DFT results

- monoclinic InGa3S5 (space group #4): r2SCAN+rVV10 volume 23 A^3/atom
- pyrochlore Y2V2O7: r²SCAN volume 11 A^3/atom
- PbBi4Mg2Ti3O15 (space group P1): HSE06 volume 14 A^3/atom
- Cs2PbSi (space group I-42d): r²SCAN volume 43 A^3/atom
- Sn5O6 (space group P21/c): HSE06+D3 volume 17 A^3/atom
- rhombohedral K2Ge2O3 (space group #166): r2SCAN+rVV10 volume 18 A^3/atom
- tetragonal MnNb2O6 (space group #136): r2SCAN+U volume 12 A^3/atom; vs experiment: MnNb2O6 (Pbcn): volume = 11.73 Å³/atom (diffraction)
- Ra3SiO (space group Pnma): r²SCAN volume 34 A^3/atom
- LaTiN2 (space group Pnma): r²SCAN volume 14 A^3/atom
- CuIn3S4 (space group R3m): r²SCAN volume 22 A^3/atom
- monoclinic HgSbO3 (space group #12): HSE06 volume 18 A^3/atom
- tetragonal CaZnBi2 (space group #139): r2SCAN+rVV10 volume 27 A^3/atom
- trigonal AgBiS2 (space group #152): r²SCAN volume 23 A^3/atom; vs experiment: AgBiS2 (P-3m1): volume = 22.79 Å³/atom (diffraction)
- triclinic Na2Zn4W4SiO16F6 (space group #2): r2SCANh volume 11 A^3/atom
- VO (space group R-3): r²SCAN volume 10 A^3/atom; vs experiment: VO (Fm-3m): volume = 8.74 Å³/atom (diffraction)
- bcc Hf, NSP calculation: r²SCAN volume 22 A^3/atom; vs experiment: Hf (P63/mmc): volume = 22.38 Å³/atom (diffraction)
- monoclinic MgAl2SiP4 (space group #8): r²SCAN volume 21 A^3/atom
- hexagonal Ti2NbHgB4 (space group #187): r²SCAN volume 11 A^3/atom
- monoclinic Ti2Ta2O9 (space group #10): r²SCAN volume 13 A^3/atom
- orthorhombic Be3GeSiON4 (space group #44): HSE06 volume 8 A^3/atom
- cubic Ti3GaN (space group #221): r²SCAN volume 14 A^3/atom
- monoclinic MgBe7Te8 (space group #5): r2SCAN+rVV10 volume 24 A^3/atom
- cubic Ru3Sn4Sb3 (space group #229): r2SCAN+rVV10 volume 20 A^3/atom
- BeMo2O4 (space group Fd-3m): r2SCAN+U volume 11 A^3/atom
- W13Mo12Se24S26 (space group P-6): HSE06+D3 volume 19 A^3/atom
- hexagonal Ti3Ru3AsP2 (space group #190): r2SCAN+rVV10 volume 14 A^3/atom
- olivine-type Mg2GeS4: r2SCAN+rVV10 volume 20 A^3/atom
- monoclinic AgCuZnSiTe4 (space group #7): r²SCAN volume 28 A^3/atom
- orthorhombic KNaGa2BiSb7 (space group #31): r2SCAN+rVV10 volume 32 A^3/atom
- tetragonal CsAu2Zn2 (space group #139): r²SCAN volume 28 A^3/atom
- cubic CdBe3Se4 (space group #215): r²SCAN volume 20 A^3/atom
- Mg2Zn5Al2(Br2Cl)2(OH)14F4 (space group P-1): r2SCAN+rVV10 volume 12 A^3/atom